1. In3AlO6 (space group R3): GGA-PBE lattice constant a 5.392 Å, lattice constant c 14.26 Å, density 6.485 g/cm³, mean distance to the nearest neighbour 2.017 Å, shortest distance from O to its first shell of neighbours 1.935 Å, longest distance from O to its first shell of neighbours 2.309 Å
2. VCdLa2O6 (space group P21/c, #14): PBE+U lattice constant a 5.638 Å, lattice constant b 5.951 Å, lattice constant c 9.901 Å, β of the conventional cell 124.3 °
3. YbAu2In (space group Fm-3m), -0.75% biaxial strain in the (111) plane: GGA-PBEsol lattice constant a 6.809 Å, density 14.35 g/cm³, mean distance to the nearest neighbour 2.937 Å, shortest distance from Au to its first shell of neighbours 2.935 Å, longest distance from Au to its first shell of neighbours 2.988 Å, strain normal to the (111) plane 0.676 %; vs expt.: unstrained YbAu2In (Fm-3m): a = 6.86 Å
4. Ti4In2CO (space group P-3m1): GGA-PBEsol lattice constant a 3.092 Å, lattice constant c 13.87 Å, density 6.497 g/cm³, mean distance to the nearest neighbour 2.310 Å